DFT results

Within LAK, ordered BaZr<sub>0.5</sub>Ti<sub>0.5</sub>O<sub>3</sub> (space group Fm-3m) is found to have a theoretical smallest direct gap of 2.861 eV.
CaTiO<sub>3</sub> (space group Pm-3m) (on the lattice of SrTiO3) was studied in PBE0, where its theoretical smallest direct gap equals 4.555 eV. In the lab, unstrained CaTiO3 (orthorhombic perovskite, Pnma) shows a smallest direct gap of 3.5 eV (Gamma-Gamma, approximate).
Within GGA-PBEsol, CaV2O6 (space group C2/m) (+0.5% uniaxial strain along [001]) is found to have a theoretical smallest direct gap of 2.825 eV.
BaSr<sub>2</sub>Ti<sub>3</sub>O<sub>9</sub> (space group P4/mmm) was studied in GGA-PBEsol, where its theoretical smallest direct gap equals 2.118 eV.
Within GW (G0W0 from PBE), BaTiO<sub>3</sub> (space group Pm) (+1.5% biaxial strain in the (001) plane, other dimensions held) is found to have a theoretical smallest direct gap of 3.638 eV. When unstrained BaTiO3 (P4mm) is measured, the smallest direct gap is 3.05 eV (298 K, optical absorption).
Within PBE0, InScO<sub>3</sub> (space group R3c) (on the lattice of InAlO3) is found to have a theoretical smallest direct gap of 6.006 eV.
Within HSE06@PBE, SrGeCl<sub>4</sub> (space group P4/nmm) (on the lattice of BaGeCl4) is found to have a theoretical smallest direct gap of 4.125 eV.
A two-dimensional crystal of Bi<sub>4</sub>O<sub>3</sub>Se<sub>3</sub> was studied in PBE0@PBE, where its theoretical smallest direct gap equals 2.099 eV.
Within HSEsol, ZrSiC2 (space group P63mc) (-2.4% biaxial strain in the (0001) plane) is found to have a theoretical smallest direct gap of 1.443 eV.
stishovite (SiO<sub>2</sub>) (space group P4<sub>2</sub>/mnm) was studied in LDA (VWN) (remark: doubtful: the result may owe much to the strain of another method's geometry), where its theoretical smallest direct gap equals 4.816 eV. Experimentally, it has an optical gap of 8.75 eV (single crystal, 290 K, optical absorption threshold).
Within RPBE, ordered Cs<sub>0.5</sub>Rb<sub>0.5</sub>Cl (space group R-3m) is found to have a theoretical smallest direct gap of 4.837 eV.
Within DFT-LDA, wurtzite MgO (space group P6<sub>3</sub>mc) (+2% biaxial strain in the (11-20) plane) is found to have a theoretical smallest direct gap of 3.336 eV. In experiments on unstrained MgO (Fm-3m), the band gap is 7.7 eV (direct, optical).
Within optB88-vdW, CaLaAlO<sub>4</sub> (space group I4mm) (+3% biaxial strain in the (110) plane, other dimensions held) is found to have a theoretical smallest direct gap of 3.338 eV.
Within GGA-PBE, a two-dimensional crystal of WS<sub>2</sub> (-1% biaxial strain in its plane) is found to have a theoretical smallest direct gap of 1.957 eV.
Within HSE06 hybrid DFT, MgZnO2 (space group P3m1) (+3% biaxial strain in the (0001) plane, other dimensions held) is found to have a theoretical smallest direct gap of 3.234 eV. When MgZnO2 (alloy, P63mc) is measured, the band gap is 4.5 eV (film).
Within HSE06 hybrid DFT, Sc<sub>2</sub>AlN<sub>3</sub> (space group P-3m1) is found to have a theoretical smallest direct gap of 3.061 eV.
Sc5AlN6 (space group Cm) was studied in HSE06 hybrid DFT, where its theoretical smallest direct gap equals 2.759 eV.
Within GGA-PBEsol, SiGe (space group Cm) is found to have a theoretical smallest direct gap of 0.488 eV.
Within GGA-PBEsol, a two-dimensional crystal of ZrS<sub>2</sub> (-1.5% biaxial strain in its plane) is found to have a theoretical smallest direct gap of 1.602 eV.
Within PBE+D3(BJ), a two-dimensional crystal of Mg<sub>2</sub>SnSe<sub>6</sub>S is found to have a theoretical smallest direct gap of 1.662 eV.
PbZnO2 (space group Pmma) (on the lattice of SnZnO2) was studied in HSE06 hybrid DFT, where its theoretical smallest direct gap equals 1.621 eV.
Within GGA-PBE, Ba<sub>2</sub>LiScO<sub>4</sub> (space group P4/mmm) (-0.5% biaxial strain in the (001) plane) is found to have a theoretical smallest direct gap of 1.978 eV.
Within DFT-LDA, BaH2 (space group Pnma) is found to have a theoretical smallest direct gap of 3.055 eV.
Within optB88-vdW, rock salt CaS (space group Fm-3m) (+1.5% biaxial strain in the (001) plane) is found to have a theoretical smallest direct gap of 3.164 eV. Measurements on unstrained CaS (NaCl type, Fm-3m) find a smallest direct gap of 5.34 eV (single crystal, 2 K, direct gap at X point).